Simulation summary

otavite (CdCO$_3$) in #167 | HSE06@PBE | computed band gap E$_g$: 4.67 eV
SnSi$_5$Ge$_6$ in #6, uniaxial [100] strain of +0.8% | HSE06@PBE | computed band gap E$_g$: 0.80 eV
IrCo3GeSi3 in R3, at 7.5 GPa | GGA-PBEsol | computed band gap E$_g$: 0.00 eV
scandium bismuth iron oxide ScBi$_2$FeO$_6$ in #146, biaxially strained by +2.4% in the (0001) plane, cell otherwise fixed | GGA-PBEsol | computed band gap E$_g$: 0.92 eV
B8 MgTe | GW (G0W0 from LDA) | computed band gap E$_g$: 1.44 eV [expt.: MgTe (F-43m): band gap = 3.6 eV]
strontium iron oxide SrFeO$_2$ in #123 | GGA-PBEsol | computed band gap E$_g$: 0.00 eV
TiPd3 in Pm-3m, on the lattice of TiRh3 | r²SCAN | computed band gap E$_g$: 0.00 eV
fluorite TiO$_2$ | GW (G0W0 from PBE) | computed band gap E$_g$: 2.23 eV [expt.: TiO2 (phase not stated): band gap = 3.05 eV (at T above 800 K)]